Cs$_2$CoSeSF (#8), -1% [11-20] uniaxial strain
functional: DFT-r2SCAN
calculated E$_g$: 1.21 eV

Cs$_4$IrS$_4$ (#12), +1.5% [100] uniaxial strain
functional: revPBE0
remark: not the ground state
calculated E$_g$: 1.66 eV

B2 RuAl, under +4.5% shear between [001] and [110]
functional: DFT-PBEsol
calculated E$_g$: 0.00 eV
measured: unstrained RuAl (Pm-3m): band gap = 0 eV (metallic, no gap)

Mg$_6$Co$_2$Ag (#164)
functional: DFT-r2SCAN
mass per unit volume: 3.828 g cm⁻³
average distance from each atom to its closest neighbor: 2.745 angstrom
unit-cell edge length a: 4.651 angstrom
c: 8.603 angstrom
Co-site bond length averaged over the 14 nearest neighbours: 3.035 angstrom

Au2PdIn (I4/mmm)
functional: MS1
density of states within about 0.2 eV of the Fermi energy: 0.352 states/eV per atom
average Fermi velocity: 9.876 10⁵ m/s

UNi2Sn (Fm-3m)
functional: DFT (LDA)
density of states within about 0.2 eV of the Fermi energy: 1.292 states/eV per atom
average Fermi velocity: 1.807 10⁵ m/s
G$_H$: 52.63 GPa
aggregate Young's modulus Y (VRH): 143.5 GPa
C11: 275.3 GPa
C12: 125.6 GPa

Ba$_2$Cu$_3$O$_5$ (#71)
functional: DFT-r2SCAN
average volume per atom: 13.8 Å³ per atom

Mo8Sn (I4/mmm)
functional: PET-OMat-S (machine-learned potential)
C11: 266.0 GPa
C12: 237.8 GPa
C13: 161.4 GPa
C33: 275.5 GPa
C44: 47.27 GPa

Ga$_2$AlAs$_3$ (#8)
functional: DFT-r2SCAN
E$_{form}$: -0.51 eV/atom

LaPt$_2$Ga$_2$ (#129)
functional: DFT-HSE06
remark: without LO-TO splitting
highest phonon wavenumber at q = 0 (without LO–TO splitting): 221 cm^-1

Mg$_6$CuGa (#38)
functional: MACE-MPA-0 (machine-learned potential)
average volume per atom: 20.1 Å³ per atom

CdZn$_6$Se$_7$ (#160), under biaxial strain of -0.75% in the (0001) plane
functional: DFT-HSE06
calculated E$_g$: 1.90 eV

La$_2$ScFeO$_6$ (#187)
functional: MS2
hole eff. mass (directional harmonic avg.): 1.250 mₑ
largest local spin magnetic moment μ$_{spin}$: 4.034 Bohr magnetons

MnFePtNi (#47), pressurized to 3 GPa
functional: TPSS
density of states within about 0.4 eV of the Fermi energy: 0.806 states/eV per atom
largest local spin magnetic moment μ$_{spin}$: 3.203 Bohr magnetons

anatase (TiO$_2$), under +2.25% shear between [001] and [100]
functional: DFT-r2SCAN
hole eff. mass (directional harmonic avg.): 1.478 mₑ
energy difference ΔE with respect to the unstrained lattice: 0.946 meV atom⁻¹
shear stress τ: 1.183 GPa
measured: unstrained TiO2 (anatase, I41/amd): hole mass = 0.8 m_e

HfZrSi$_2$O$_8$ (#89)
functional: DFT-PBEsol
calculated E$_g$: 3.51 eV

CuGeO3 (R3c)
functional: TM
remark: doubtful: it includes the strain energy of another functional's geometry
E$_{form}$: -1.20 eV/atom

Li4UO5 (I4/m), +2.25% biaxial strain in the (001) plane
functional: N12
calculated E$_g$: 1.97 eV

Cd$_3$ZnTe$_2$Se$_2$ (#42), P1 site ordering, fraction of unlike pairs = 67%
functional: PET-OMAD-S (machine-learned potential)
average volume per atom: 29.5 Å³ per atom

Zr$_2$CoGe (#11), under biaxial strain of -0.5% in the (010) plane
functional: DFT-PBEsol
average volume per atom: 17.2 Å³ per atom

HfTa$_2$AlC$_4$ (#2)
functional: PET-MAD-S 1.6 (machine-learned potential)
average volume per atom: 11.1 Å³ per atom

Nb$_5$C$_4$N (#166), pressurized to 10 GPa
functional: DFT-r2SCAN
unit-cell edge length a: 3.128 angstrom
c: 38.36 angstrom
mass per unit volume: 8.073 g cm⁻³
average distance from each atom to its closest neighbor: 2.200 angstrom
shortest C–neighbor distance in the first coordination shell: 2.177 angstrom
distance from carbon to the furthest atom in its first coordination sphere: 2.228 angstrom

LaCu$_2$Ga$_2$ (#129)
functional: DFT-r2SCAN
density of states within about 0.2 eV of the Fermi energy: 0.592 states/eV per atom

LaNiSn (#189)
functional: DFT-PBEsol
E$_{form}$: -0.68 eV/atom

CO$_2$ (#60), pressurized to 3 GPa
functional: HSE06+D3
distance from carbon to the furthest atom in its first coordination sphere: 1.160 angstrom

BaPb5 (P6/mmm)
functional: mBEEF
density of states within about 0.2 eV of the Fermi energy: 0.474 states/eV per atom

Cs$_2$AgAuCl$_6$ (#139), +1.6% [001] uniaxial strain
functional: DFT-PBEsol
remark: doubtful
total (electronic + ionic) dielectric constant: 13.9

Hf2Mn2N (Cmmm), on the lattice of Hf2Ti2N
functional: PBEsol+SOC
density of states within about 0.2 eV of the Fermi energy: 0.892 states/eV per atom
largest local spin magnetic moment μ$_{spin}$: 3.004 Bohr magnetons
maximum absolute local orbital moment: 0.022 Bohr magnetons

Ti$_2$MoRuN$_4$ (#187)
functional: DFT-PBEsol
average volume per atom: 9.6 Å³ per atom

Ti$_2$Pd$_4$Ni$_2$B (#139)
functional: BEEF-vdW
E$_{form}$: -0.31 eV/atom

Cr$_3$GaC$_2$ (#194), -0.5% [11-20] uniaxial strain
functional: DFT-r2SCAN
magnetic moment: 0.74 Bohr magnetons per atom

Na$_3$AsS$_4$ (#217)
functional: v2-sregTM
calculated minimum direct band gap: 1.929 eV